Calculated properties

DFT-PBEsol predicts that InAgTi2O6 (I-42m) (remark: doubtful: it includes the strain energy of another functional's geometry) has a formation energy per atom of -2.12 eV atom⁻¹.

MACE-MPA-0 (machine-learned potential) predicts that Cr2SeTe (Amm2) has an average volume per atom of 21.4 Å3/atom.

DFT-PBEsol gives CaCN2 (calcium cyanamide) (No. 166) (+0.5% equibiaxial strain in (0001)) a static relative permittivity of 8.1.

DFT (LDA) predicts that Al3Co6TaTi2 (No. 25) (+1.5% equibiaxial strain in (001)) has a density of states within about 0.4 eV of the Fermi energy of 0.773 states/eV per atom and a maximum spin magnetic moment on a single atom of 0.001 μ_B.

SevenNet-l3i5 (machine-learned potential) predicts that MoN (molybdenum mononitride) (No. 194) ((0001) plane strained biaxially by +1.6%, remaining dimensions unchanged) has a strain energy per atom of 12.44 meV atom⁻¹ and a mean in-plane normal stress in the tension-positive convention of 11.72 GPa.

Experiment gives Ba3SrNb2O9 (P63/mmc) a volume of 16.33 Å³/atom (diffraction). DFT-PBEsol gives Ba3SrNb2O9 (P-3m1) an average volume per atom of 15.5 Å3/atom.

Tersoff (force field) predicts that ordered Si0.5Ge0.5 (No. 11) (+2% equibiaxial strain in (001)) has an average volume per atom of 21.9 Å3/atom.

DFT-r2SCAN predicts that NaZnCO3F (P-6m2) has a formation energy per atom of -1.89 eV atom⁻¹.

SevenNet-l3i5 (machine-learned potential) gives CsCl-type MgPd a bulk modulus B_0 of 97 GPa.

rev-vdW-DF2 gives CdS2Sn (No. 129) a formation energy per atom of -0.36 eV atom⁻¹.

DFT-PBE gives a sheet of VS2 a workfunction of 5.51 eV.

AM05 predicts that Au2O3 (Fdd2) (+0.8% uniaxial strain along [001]) has an electron effective mass m* of 0.95 mₑ.

DFT-r2SCAN gives an isolated sheet of ordered GaSe0.75S0.25 (remark: doubtful) a m_h* (harmonic average over directions) of 2.646 mₑ.

DFT-r2SCAN gives Al5As6Ga (No. 157) a formation energy per atom of -0.60 eV atom⁻¹.

rSCAN predicts that HfPd2Se2Te4 (No. 156) ((0001) plane strained biaxially by +1.6%, remaining dimensions unchanged) has a density of states within about 0.2 eV of the Fermi energy of 0.444 states/eV per atom.

PET-OMat-S (machine-learned potential) predicts that ordered GaTe0.5S0.5 (No. 166) has a formation energy per atom of -0.23 eV atom⁻¹.

DFT-PBE predicts that an isolated sheet of AsGaP2 (uniaxially strained by +1.5% along a shortest lattice vector, transverse dimensions unchanged) (remark: doubtful) has an E_vac − E_VBM of 5.68 eV.

vdW-DF-cx predicts that Co7Pd (No. 69) has a density of states within about 0.2 eV of the Fermi energy of 1.121 states/eV per atom, a spin polarisation near the Fermi level of -73.17 % and a maximum spin magnetic moment on a single atom of 1.653 μ_B.

DFT (LDA) predicts that O6RuSnSr2 (No. 87) (remark: not the ground state) has a density of states within about 0.2 eV of the Fermi energy of 0.493 states/eV per atom, a spin polarisation near the Fermi level of -96.78 % and a maximum spin magnetic moment on a single atom of 1.315 μ_B.

r²SCAN0 predicts that Ge4SeSnTe4 (No. 8) (remark: doubtful: the step to a band edge, which was taken from another method's bands, may not hold here) has a computed band gap of 1.00 eV.

DFT-PBE gives Al4P3As (Cm) an average volume per atom of 21.5 Å3/atom.

As measured, Sb2O3 (Fd-3m) has an optical gap of 4.0 eV (roughly, for indirect transitions, at an unstated temperature, by optical measurements). GW (G0W0@PBE) gives Sb2O3 (antimony trioxide) (No. 164) a computed band gap of 0.56 eV.

DFT-PBEsol gives GePt2SiTi2 (No. 115) (uniaxial strain ε = -1.2% along [100]) (remark: without LO-TO splitting) an ω_max(Γ) of 337 cm-1.

DFT-PBE gives GeSi7C8 (P3m1) (-0.75% uniaxial strain along [0001]) a m_h* (harmonic average over directions) of 0.634 mₑ, a strain energy per atom of 0.999 meV atom⁻¹ and a stress along the uniaxial loading direction (positive for tension) of -3.902 GPa.

DFT-PBEsol gives ZnGeN2 (zinc germanium nitride) (No. 14) a mass density of 5.779 g cm⁻³, an average distance from each atom to its closest neighbor of 1.890 Å, a unit-cell edge length a of 5.475 Å, a unit-cell edge length b of 6.372 Å, a lattice parameter c of 5.471 Å and a conventional-cell β of 91.15 °.

DFT (LDA) gives Al2Cs2O3S (No. 166) (+0.75% equibiaxial strain in (0001)) an electron effective mass m* of 0.33 mₑ.

DFT-PBE gives BiPb2TaO6 (Pmm2) an electron effective mass m* of 0.58 mₑ.

PET-MAD-S 1.6 (machine-learned potential) gives LaOs4Sb12 (No. 204) an average volume per atom of 24.1 Å3/atom.

DFT-PBE gives high-temperature lanthanum borate (uniaxial strain ε = +1% along [001]) a m_h* (harmonic average over directions) of 1.436 mₑ, a strain energy per atom of 0.217 meV atom⁻¹ and a stress along the uniaxial loading direction (positive for tension) of 0.719 GPa.

DFT-PBEsol predicts that ordered Ge0.75Si0.25 (No. 160) (+2.4% [0001]/[11-20] shear strain) has a strain energy per atom of 1.881 meV atom⁻¹ and a shear stress component of 1.131 GPa.

PET-MAD-S 1.6 (machine-learned potential) gives BiO2 (bismuth dioxide) (No. 225) a longitudinal acoustic velocity (polycrystalline average) of 4.588 km s⁻¹, a S-wave velocity of the polycrystalline material of 2.705 km s⁻¹ and a Debye temperature (elastic) of 374.1 K.

Measurements on unstrained Si2N2O (Cmc21) find a volume of 11.70 Å³/atom (diffraction). PET-MAD-S 1.6+D3(BJ) (machine-learned potential) gives sinoite (disilicon dinitride oxide) (uniaxial strain ε = +2% along [100]) an average volume per atom of 11.9 Å3/atom.